Formula  Space group  Theory  Result  lab value
CsYCdSe3  Cmcm  DFT-HSE06  theoretical minimum direct band gap 3.10 eV; theoretical band gap with SOC 2.97 eV; volumetric mass density 4.88 g cm⁻³; E_hull (compound itself excluded from the hull) -5 meV per atom  optical gap 2.54 eV (for light along the 11.1 Å axis, at an unstated temperature, by optical absorption, on a single crystal), density 5.114 g/cm³ (orthorhombic, 153 K, calculated from X-ray cell)
Mg5Se4S  Immm  DFT-HSE06  theoretical minimum direct band gap 2.69 eV; volumetric mass density 3.93 g cm⁻³; E_hull (compound itself excluded from the hull) 21 meV per atom  -
AgHg2BSe4  Pmn21  DFT-HSE06  theoretical minimum direct band gap 1.02 eV; theoretical band gap with SOC 0.92 eV  -
titanite (CaTiSiO5)  C2/c  DFT-HSE06  theoretical minimum direct band gap 4.78 eV  -
ZnGeTeO6  P321  DFT-HSE06  theoretical minimum direct band gap 3.75 eV; theoretical band gap with SOC 3.75 eV; volumetric mass density 6.35 g cm⁻³; E_hull (compound itself excluded from the hull) -4 meV per atom  -
AgMg2AlS4  I-42m  DFT-r2SCAN  theoretical minimum direct band gap 3.16 eV  -
Bi6TeO12  R-3  DFT-r2SCAN  theoretical minimum direct band gap 3.08 eV  -
tetragonal SrWO4  -  DFT-HSE06  theoretical minimum direct band gap 6.18 eV; theoretical band gap with SOC 6.13 eV; volumetric mass density 6.27 g cm⁻³; E_hull (compound itself excluded from the hull) -134 meV per atom  density 6.354 g/cm³ (scheelite)
Sb2SiO5  Cmc21  DFT-HSE06  theoretical minimum direct band gap 4.43 eV; theoretical band gap with SOC 4.34 eV; volumetric mass density 5.25 g cm⁻³; E_hull (compound itself excluded from the hull) 79 meV per atom  -
BaLaAgSe3  Cmcm  DFT-HSE06  theoretical minimum direct band gap 2.54 eV  -
AgHg2AlS4  I-42m  DFT-HSE06  theoretical minimum direct band gap 1.57 eV; theoretical band gap with SOC 1.54 eV  -
Ta2O5  Pmmn  DFT-HSE06  theoretical minimum direct band gap 4.40 eV; theoretical band gap with SOC 3.76 eV  Ta2O5 (Amm2): band gap 4.0 eV (powder, diffuse reflectance); Ta2O5 (phase not stated): band gap 4.0 eV
Li2PbSiO4  I-42m  DFT-HSE06  theoretical minimum direct band gap 4.56 eV  -
Ti3O3N2  Cmcm  DFT-HSE06  theoretical minimum direct band gap 2.90 eV; volumetric mass density 4.03 g cm⁻³; E_hull (compound itself excluded from the hull) 13 meV per atom  -
MgScAlO4  P21/m  DFT-HSE06  theoretical minimum direct band gap 6.14 eV  -
CuAl3As2Se2  P-4m2  r2SCANh  theoretical minimum direct band gap 2.00 eV; theoretical band gap with SOC 1.96 eV; volumetric mass density 4.23 g cm⁻³; E_hull (compound itself excluded from the hull) 11 meV per atom  -
stannite Cu2CdSiTe4  I-42m  DFT-HSE06  theoretical minimum direct band gap 1.33 eV  -
Mg3Al2Se6  R-3m  DFT-HSE06  theoretical minimum direct band gap 2.18 eV; theoretical band gap with SOC 2.04 eV  -
TaVO4  I41md  DFT-HSE06  theoretical minimum direct band gap 2.79 eV; theoretical band gap with SOC 2.75 eV  -
α-Zn3(PO4)2  -  DFT-HSE06  theoretical minimum direct band gap 5.58 eV  -
Ca2BiScO6  P21/c  DFT-HSE06  theoretical minimum direct band gap 3.85 eV  -
HfSe3  P21/m  DFT-HSE06  theoretical minimum direct band gap 1.30 eV  -
As4S5  P21/m  r2SCAN+rVV10  theoretical minimum direct band gap 2.22 eV  -
BeSO4  I-4  DFT-HSE06  theoretical minimum direct band gap 9.56 eV  -
Ca3Al2O6  R-3  DFT-HSE06  theoretical minimum direct band gap 4.99 eV; volumetric mass density 2.97 g cm⁻³; E_hull (compound itself excluded from the hull) 69 meV per atom  Ca3Al2O6 (cubic, Pa-3): density 3.04 g/cm³ (298 K)
NiGeO3  R-3  DFT-HSE06  theoretical minimum direct band gap 4.86 eV; theoretical band gap with SOC 4.75 eV  -
In5SnSb3Te  P1  DFT-HSE06  theoretical minimum direct band gap 0.21 eV  -
Cu2HgSiTe2Se2  C2  DFT-HSE06  theoretical minimum direct band gap 0.80 eV; theoretical band gap with SOC 0.69 eV  -
KBiO2  C2/c  DFT-HSE06  theoretical minimum direct band gap 2.72 eV  -
wurtzite-derived Zn3WN4  -  DFT-r2SCAN  theoretical minimum direct band gap 3.18 eV  -
Ag5Hg4P8Cl5  C2/m  DFT-HSE06  theoretical minimum direct band gap 2.25 eV; theoretical band gap with SOC 1.96 eV  -
Cu2SnBr6  P21/c  DFT-HSE06  theoretical minimum direct band gap 1.29 eV  -